Simulation summary

PET-OMat-S (machine-learned potential) predicts that tetragonal SrTiO3 ((001) plane strained biaxially by -3.6%) has a volume of 11.7 Å3/atom. When unstrained SrTiO3 (I4/mcm) is measured, the volume is 11.84 Å³/atom (diffraction).
MACE-MPA-0 (machine-learned potential) predicts that YSc3Al2N6 [C2] (-2% biaxial strain in the (001) plane) has a strain energy per atom of 13.60 meV/atom and a mean in-plane normal stress in the tension-positive convention of -10.19 GPa.